monoclinic CuAlTeSe [Cc]; r²SCAN; volume 24.3 Å³ per atom
SrBi2Te4 [R-3m]; vdW-DF3-opt2; volume 35.4 Å³ per atom
tetragonal V$_{2}$O$_{5}$ [P4/n]; r²SCAN; volume 12.6 Å³ per atom [experiment: V2O5 (Pmmn): volume 12.80 Å³/atom (292 K, diffraction)]
NiTaO3 [P-1]; r²SCAN+U; volume 12.4 Å³ per atom
orthorhombic CaMgCu$_{10}$ [Pmmm]; r²SCAN; volume 14.1 Å³ per atom
cubic Ca$_{3}$Re$_{4}$Ge$_{4}$ [I$\bar{4}$3m]; r²SCAN; volume 21.0 Å³ per atom
triclinic AgCoF$_{6}$ [P$\bar{1}$]; r²SCAN; volume 12.2 Å³ per atom
Na4ZnTeO6 [C2]; r²SCAN; volume 11.5 Å³ per atom
La4Ti3O12 [R-3]; GGA-PBEsol; volume 12.1 Å³ per atom [experiment: volume 12.33 Å³/atom (diffraction)]
monoclinic Pd$_{5}$B [C2/m]; r²SCAN; volume 13.9 Å³ per atom
hexagonal SrCuP [P6$_{3}$/mmc]; r²SCAN; volume 20.7 Å³ per atom
MgMn2(PO4)2 [P21/c]; r²SCAN+U; volume 11.9 Å³ per atom